LiPbP3O9 (P-1): calculated and measured properties

Volume: expt.: 12.63 Å³/atom (diffraction) | calculated: r2SCANh 12.66 Å³/atom; hybrid DFT (HSE06) 13.11 Å³/atom; DFT (r2SCAN) 12.71 Å³/atom; r2SCAN+rVV10 12.39 Å³/atom